Simulation summary

Task: estimate the MACE-MPA-0 (machine-learned potential) result for orthorhombic AgAu₂Sn in Pmm2 (remark: without LO-TO splitting).
Answer: top zone-centre optical mode 122 cm^-1

Q: What does r2SCAN give for tetragonal PtAl₅ in P4/mmm?
A: The mean density of states in a window of roughly ±0.2 eV centred on E_F is 0.364 states/eV per atom.

Q: What does optB86b-vdW give for trigonal In₈Se₇S in P3m1?
A: The calculated bandgap is 0.21 eV.

Q: What does PBE give for monoclinic RuPtCu₂Al₈ in C2 (+1% equibiaxial strain in (001))?
A: The mean density of states in a window of roughly ±0.4 eV centred on E_F is 0.454 states/eV per atom, the strain energy per atom is 1.161 meV per atom and the ⟨σ_∥⟩ (tension positive) is 1.171 GPa.

Q: What does PBEsol give for Ni2Pt3PdSi3 in Amm2?
A: The mean atomic volume is 13.4 A^3/atom.

Q: What does LDA give for pyrite-type palladium diantimonide?
A: The mean density of states in a window of roughly ±0.4 eV centred on E_F is 0.325 states/eV per atom.

Q: What does PBEsol give for monoclinic HZO in Pc?
A: The calculated direct band gap is 4.220 eV.

Task: estimate the PBEsol result for Hf3SnO8 in P-4m2 (at 2 GPa).
Answer: calculated bandgap 2.65 eV

Q: What does PBEsol give for ilmenite-type cadmium metastannate?
A: The electron band mass is 0.16 m0.

Q: What does PET-MAD-S 1.6 (machine-learned potential) give for a freestanding sheet of Sn₂PtS₄Se₂ (biaxial in-plane strain ε = +1.6%)?
A: The lowest optical phonon frequency at Γ (imaginary shown as negative) is 57.29 cm^-1.

Task: estimate the PET-OMAD-S (machine-learned potential) result for trigonal zinc germanium nitride in P3m1 (+0.8% strain applied along the [11-20] axis) (remark: without LO-TO splitting).
Answer: top zone-centre optical mode 758 cm^-1
When unstrained ZnGeN2 (Pna21) is measured, the highest zone-centre phonon is 785.9 cm⁻¹ (single crystal, polarized micro-Raman).

Q: What does r2SCAN give for CdZn2SeTe2 in Cm (+1.2% biaxial strain in the (010) plane)?
A: The unit cell dimension a is 14.50 Å, the unit-cell parameter b is 4.264 Å, the c-axis lattice parameter is 6.185 Å, the mass per unit volume is 5.523 g/cm^3, the average nearest-neighbor distance is 2.577 Å and the shortest Se–neighbor distance in the first coordination shell is 2.475 Å.

Task: estimate the PBEsol result for tetragonal AuBi₃ in P4/mmm (remark: doubtful).
Answer: average Fermi velocity 10.81 10⁵ m/s

Q: What does PBE give for monoclinic CrMnV₂O₈ in C2/m (+0.5% equibiaxial strain in (001))?
A: The net spin moment is 0.58 μB/atom.

Q: What does PBE give for Au2PbP2 in Cmcm?
A: The mean density of states in a window of roughly ±0.2 eV centred on E_F is 0.326 states/eV per atom.

Task: estimate the HSE03 result for monoclinic Cu₄SiCO₆ in C2 (under 2 GPa pressure).
Answer: calculated direct band gap 2.783 eV